compound, space group, system, experimental value, theory, remark, result
InGaS2, R3m, "sheet, 1 layer", -, PBE+D3(BJ), -, ⟨d_NN⟩ 2.444 angstrom; distance between the outermost atomic planes 4.950 angstrom; unit-cell parameter a 3.720 angstrom
TiGeSi, F222, "(110) slab, d_slab = 6.3 Å", -, PBEsol, -, density of states within about 0.2 eV of the Fermi energy 0.488 states/eV per atom
Pb4SnSeTe4, R3m, "(11-20) surface, 6.8 Å film", -, PBEsol, -, ⟨d_NN⟩ 2.893 angstrom; height difference between the highest and lowest nuclei in the film 4.560 angstrom; shortest interatomic distance d_min 2.557 angstrom
Zr2CN, Pmmm, "neutral C vacancy, under +3% of biaxial strain in the (100) plane ({110} on the underlying cubic axes), 32-atom cell, from the pure elements", -, PBEsol, -, ΔE_f 1.13 eV
ordered In0.75Al0.25N, Pmmm, -, -, MACE-MPA-0 (machine-learned potential), -, G_H 104.2 GPa; Young's modulus (Voigt–Reuss–Hill average) 263.9 GPa
Cu2TlTe2, I4/mmm, "Cd_{Cu} center, 1 out of 10", -, LDA, -, density of states within about 0.4 eV of the Fermi energy 0.364 states/eV per atom
AuAg, R-3m, "(11-20) slab, d_slab = 8.8 Å", -, PBE, -, surface formation energy 0.89 J m-2
Li3Cd, Fm-3m, "(110) slab, d_slab = 4.7 Å", -, PBE+D3, doubtful: it includes the strain energy of another functional's geometry, surface formation energy 0.86 J m-2
ordered Ba0.5Sr0.5Al4, C2/m, -, -, PBEsol, -, theoretical highest occupied to lowest unoccupied eigenvalue gap 0.000 eV
VCoAg, Imm2, -, -, PBE, doubtful, density of states within about 0.2 eV of the Fermi energy 1.021 states/eV per atom; mean magnitude of the group velocity on the Fermi surface 1.787 10⁵ m/s; G_H 37.41 GPa; Young's modulus (Voigt–Reuss–Hill average) 103.6 GPa; ν_VRH 0.384; longitudinal sound velocity v_l (polycrystalline) 4.798 km/s
α-silicon nitride, P31c, "C_{N} center (site 1 of 4), 1 out of 16", "undoped Si3N4 (P31c): optical gap = 5.6 eV (powder, diffuse reflectance edge)", PBE0@PBE, -, theoretical max. energy gap near E_F 3.445 eV; theoretical highest occupied to lowest unoccupied eigenvalue gap 3.065 eV; cell spin magnetic moment 1 Bohr magnetons; largest local magnetic moment (spin contribution) 0.229 Bohr magnetons
A-type lutetium oxide, P-3m1, "(0001) slab, d_slab = 11.4 Å", Lu2O3 (Ia-3): electron affinity = 2 eV, vdW-DF-C09, -, EA 2.91 eV
ordered Sn0.5Si0.5O2, Cmmm, "Sb_{Sn} center, 1 out of 4", -, r2SCAN, -, theoretical highest occupied to lowest unoccupied eigenvalue gap 0.000 eV
Ru3IrO8, P2/m, -, -, GFN1-xTB (tight binding), -, bulk modulus B 171 GPa
CrSi, P213, "(001) surface, 9.1 Å film", -, PET-OMat-S (machine-learned potential), -, surface formation energy 2.16 J m-2
half-Heusler ScNiSb, -, "(110) slab, d_slab = 10.7 Å", -, LDA, -, ionization potential 3.83 eV
ordered Sn0.5Ge0.5O, -, sheet, -, PBEsol, -, EA 3.01 eV
ZrTiSe2Te2, -, "I substituting for Se (next to 2 Ti and 1 Zr) in a sheet, 12.5% I", -, PBE, doubtful, density of states within about 0.4 eV of the Fermi energy 0.393 states/eV per atom
Ni, Fm-3m, "Zn substituting for Ni, 1 in 27", -, WC, doubtful: it includes the strain energy of another functional's geometry, ΔE_sub -0.41 eV
Hg3SeTe2, I-4m2, "As substituting for Se, 1 in 5", -, PET-OMat-S (machine-learned potential), -, ΔE_sub 0.91 eV
hexagonal MnCoGe, P63/mmc, -, saturation moment per atom = 0.92 μB (Ni2In type), PBE, -, net spin moment 1.06 μB per atom
PdPtGeSi, Pmn21, "(100) slab, d_slab = 5.4 Å", -, PBEsol, -, density of states within about 0.2 eV of the Fermi energy 0.451 states/eV per atom
Pb2SSe, P4/mmm, "(110) surface, 12.0 Å film", -, LAK, -, ionization potential 4.51 eV
FeB-type YPt, -, "(010) slab, d_slab = 6.7 Å", -, PW91, -, surface formation energy 1.45 J m-2
ZrTa4C5, R-3m, "neutral Zr vacancy, 40-atom cell", -, r2SCAN, -, density of states within about 0.4 eV of the Fermi energy 0.263 states/eV per atom
ZnSiS3, Cc, "(010) slab, d_slab = 5.6 Å", -, HSE06@PBE, -, theoretical electronic band gap 2.77 eV
Mg3Zn3SSe5, Cm, -, -, PBE, -, unit-cell parameter a 7.110 angstrom; lattice parameter b 12.32 angstrom; c 7.142 angstrom; density 3.916 g cm⁻³; ⟨d_NN⟩ 2.478 angstrom; β (conventional cell) 109.4 °
InGa2N3, P3m1, "Cd_{In} center (site 2 of 2), 1 out of 6", -, PBEsol, -, theoretical max. energy gap near E_F 0.406 eV; theoretical highest occupied to lowest unoccupied eigenvalue gap 0.000 eV
α-bismuth, -, "(11-20) slab, d_slab = 9.2 Å", -, PBE, doubtful, density of states within about 0.2 eV of the Fermi energy 0.247 states/eV per atom
BaCuCoAs2, I-4m2, "(100) slab, d_slab = 8.3 Å", -, PBE, -, density of states within about 0.2 eV of the Fermi energy 0.714 states/eV per atom; spin polarization near the Fermi level -13.22 %; largest local magnetic moment (spin contribution) 1.090 Bohr magnetons
NbSnPtSe6, -, sheet, -, PBEsol, -, density of states within about 0.4 eV of the Fermi energy 0.383 states/eV per atom
ordered InSe0.5S0.5, P3m1, "sheet, 2 monolayers", -, HSE06@PBE, -, EA 4.34 eV